First-principles data

formula  space group  case  observed  functional  remark  result
sodium orthotantalate (Na₃TaO₄)  C2/m  -  -  HSE06  -  magnetic moment 0.00 μ_B/atom
NbSCl₂  C2  -  -  r2SCAN+rVV10  -  magnetic moment 0.00 μ_B/atom
MgZn₂N₂  P-3m1  -  -  DD-r2SCANH with spin-orbit coupling  -  computed energy gap 1.61 eV
LiIrPtAl  F-43m  -  -  phonons alone in PBEsol, at 300 K, with spin-orbit coupling  -  intrinsic (phonon-limited) resistivity ρ_e-ph at T = 300 K with spin-orbit coupling (SOC) 2.94 μΩ cm; electron λ_mfp (300 K, with SOC) 36.2 nm
Pb₅Bi₂O₄F₈  I4/mmm  -  -  r2SCAN+rVV10  without LO-TO splitting  highest Γ-point phonon frequency 488 cm-1
Ti3Rh2In3  P-62m  -  -  PBEsol  -  λ⟨ω²⟩ 132 meV²; ω_log 18.5 meV
BaAg₂CuTe₃  P2₁/m  -  -  r2SCAN  -  ΔE_f -0.62 eV per atom
Li₂PdH  R-3m  -  -  phonons alone in r2SCAN, at 300 K  -  r2SCAN electron mean free path at 300 K 36.7 nm
CsKWO₄  Cmcm  -  -  r2SCAN  -  magnetic moment 0.00 μ_B/atom
Cs₁₂Zr₆AsF₃₃  P1  -  -  r2SCAN  without LO-TO splitting  highest Γ-point phonon frequency 576 cm-1
molybdenum diphosphide (MoP₂)  P-6m2  -  -  r2SCAN  -  magnetic moment 0.00 μ_B/atom
aluminium oxyhydroxide (AlO(OH))  Cmc2₁  -  AlO(OH) (diaspore, Pnma): density = 3.36 g/cm³ (single crystal, approximate, natural mineral)  r2SCAN+D4  -  crystallographic density D_x 3.15 g/cm³; decomposition energy ΔE_d (compound minus competing phases) 12 meV/atom
Li9Cu5Si5  I-4  -  -  r2SCAN, for the best-conducting or the mean polarisation  -  lowest plasmon energy ħω_p (highest-conductivity or averaged polarization) 2.65 eV
Sc₂SeS₂  Immm  -  -  HSE06  -  computed min. direct gap 2.57 eV
BaPb  Cmcm  -  -  isotropic Eliashberg theory in PBEsol, with spin-orbit coupling  -  superconducting critical temperature T_c (isotropic Migdal–Eliashberg, SOC included) 0.0 K
LaPtP  I4₁md  -  -  r2SCAN  -  cell volume per atom 21.2 Å3/atom
MgB₁₂C₂  Imma  -  -  r2SCAN  -  static ε_r 11.7
YThS₂  R-3m  wavelength: 633, thickness: 10  -  PBEsol  -  mean absorption cross section per unit volume of a small sphere in water at wavelengths from 700 to 1350 nm 3.8 μm² per μm³; mean imaginary relative permittivity ε″ due to interband transitions in the 800–2500 nm range 22.2
LaLuAl2O6  Pmc21  -  -  r2SCAN  -  cell volume per atom 10.5 Å3/atom
NaLi₂TaO₄  C2/m  -  -  GW (G0W0@r2SCAN)  -  computed energy gap 5.84 eV
Mn₂ZnAs₂  Cm  -  -  r2SCAN  -  maximum magnetic moment on an individual atom 4.20 μB; μ_0M 0.00 T; energy change from FM to the most stable non-FM ordering -234 meV per magnetic atom
Ag2TeBr6  P-31m  -  -  HSE06  -  computed energy gap 2.68 eV
B1 magnesium sulphide  -  -  volume = 17.61 Å³/atom (diffraction)  r2SCAN  -  cell volume per atom 17.6 Å3/atom
PbNbS₂  P6₃/mmc  -  -  phonons alone in r2SCAN, at 300 K  -  r2SCAN electron mean free path at 300 K 15.3 nm